Simulation summary

Task: estimate the DFT-HSE06 result for Lu2AlGaN4 in C2/m (on the lattice of Sc2AlGaN4).
Answer: computed minimum direct band gap 2.606 eV

Q: What does DFT-r2SCAN give for Al4NAs2Bi in I-4, #82 (remark: doubtful: the gap is so narrow that the bands may be crossed or inverted)?
A: The computed minimum direct band gap is 0.245 eV.

Q: What does PBE0 give for HfS2 in R-3m (+1% uniaxial strain along [0001], other dimensions held)?
A: The computed minimum direct band gap is 3.733 eV.

Task: estimate the DFT-HSE06 result for Sc2InN3 in I4/mmm (+1.5% biaxial strain in the (001) plane).
Answer: computed minimum direct band gap 1.679 eV

Q: What does HSE12s give for PbCd3S2Te2 in P3m1 (on the lattice of HgCd3S2Te2)?
A: The computed minimum direct band gap is 1.472 eV.

Q: What does rSCAN give for ordered CaS0.5Se0.5 in R-3m, #166?
A: The computed minimum direct band gap is 3.346 eV.

Task: estimate the revPBE0 result for Hg4Zn2S3Se3 in P3m1 (-2.25% biaxial strain in the (0001) plane).
Answer: computed minimum direct band gap 1.012 eV

Q: What does HSEsol give for ordered Sc0.25In0.25Al0.5N in P-4m2, #115 ((001) plane strained biaxially by +2.4%)?
A: The computed minimum direct band gap is 3.157 eV.

Q: What does DD-r2SCANH+SOC give for Ga2Te5 in I4/m (+1.2% uniaxial strain along [001])?
A: The computed minimum direct band gap is 1.620 eV.
Measurements on Ga2Te5 (I4/m) find a smallest direct gap of 1.36 eV (film, optical absorption corrected for scattering).

Q: What does DD-RSH-CAM give for LaBaNaCl6 in P3, #143?
A: The computed minimum direct band gap is 7.927 eV.

Q: What does DFT-r2SCAN give for AlB2P2As in I-4m2, #119?
A: The computed minimum direct band gap is 0.936 eV.

Task: estimate the r2SCANh+SOC result for ordered CdSn0.5Ge0.5As2 in I-4, #82.
Answer: computed minimum direct band gap 0.357 eV

Task: estimate the r2SCAN0 result for AlZnPSe in R3m, #160 ((0001) plane strained biaxially by +0.8%).
Answer: computed minimum direct band gap 4.040 eV

Q: What does DFT-HSE06 give for Ag2POF5 in Imm2, #44?
A: The computed minimum direct band gap is 3.775 eV.

Task: estimate the DFT-HSE06 result for In2MgGeN4 in I-42m, #121.
Answer: computed minimum direct band gap 1.989 eV, directional harmonic mean hole mass ⟨1/mh*⟩⁻¹ 0.401 m0, G_VRH 73.02 GPa, VRH Young's modulus 189.0 GPa, stiffness matrix element C11 218.3 GPa and stiffness matrix element C12 115.0 GPa

Q: What does GW (G0W0@r2SCAN) give for ordered SbSI0.75Cl0.25 in Cm, #8?
A: The computed minimum direct band gap is 1.688 eV.

Q: What does DFT-r2SCAN give for ordered Ga0.5Al0.5Sb in P2/m, #10 (remark: doubtful: the gap is so narrow that the bands may be crossed or inverted)?
A: The computed minimum direct band gap is 0.258 eV.

Q: What does DFT-PBEsol give for BaB2SiTe6 in P1?
A: The computed minimum direct band gap is 1.313 eV.

Q: What does HSEsol give for ThAg2Na2S4 in C2/m, #12?
A: The computed minimum direct band gap is 2.475 eV.

Task: estimate the BEEF-vdW result for ordered Sr0.25Ca0.75S in Cmmm, #65.
Answer: computed minimum direct band gap 2.627 eV

Task: estimate the HSEsol result for SrMoO4 in I41/amd (on the lattice of BaMoO4).
Answer: computed minimum direct band gap 5.383 eV

Task: estimate the DFT-HSE06 result for ordered Zn0.5Hg0.5Se0.25Te0.75 in P3m1, #156 ((10-10) plane strained biaxially by -1.6%).
Answer: computed minimum direct band gap 0.373 eV, E(ε) − E(0) 4.250 meV/atom and direction-averaged in-plane stress σip (positive for tension) -1.359 GPa

Task: estimate the SCAN+rVV10 result for GaAl6Sb4As3 in R3m.
Answer: computed minimum direct band gap 0.530 eV

Task: estimate the DFT-HSE06 result for rubidium chloride in P6_3/mmc, #194.
Answer: computed minimum direct band gap 5.790 eV
In the lab, RbCl (rocksalt, Fm-3m) shows a band gap of 8.2 eV (80 K, direct, Γ15(3/2)-Γ1 interband threshold, optical absorption).

Q: What does DFT-r2SCAN give for MgTl2SiS4 in I-42m, #121?
A: The computed minimum direct band gap is 1.292 eV.

Q: What does DD-RSH-CAM give for AuBa4NaC2O10 in I-42m, #121 (under an applied pressure of 12 GPa)?
A: The computed minimum direct band gap is 6.477 eV.

Task: estimate the HSEsol result for Mg2HgZn2O5 in R3m (at 12 GPa).
Answer: computed minimum direct band gap 1.150 eV

Task: estimate the DFT (LDA) result for SrMg2S3 in P-3m1, #164.
Answer: computed minimum direct band gap 2.943 eV

Task: estimate the HISS result for ordered ZnS0.75Se0.25 in Pmm2, #25.
Answer: computed minimum direct band gap 3.461 eV

Task: estimate the MS-PBEl result for ordered Rb0.5Li0.5CuBr2 in I222, #23.
Answer: computed minimum direct band gap 2.931 eV

Task: estimate the r2SCANh result for InFrTe2 in P6_3/mmc, #194.
Answer: computed minimum direct band gap 1.373 eV

Task: estimate the DFT-r2SCAN result for TlCdCsCl6 in P312, #149 ((0001) plane strained biaxially by -1.5%).
Answer: computed minimum direct band gap 2.927 eV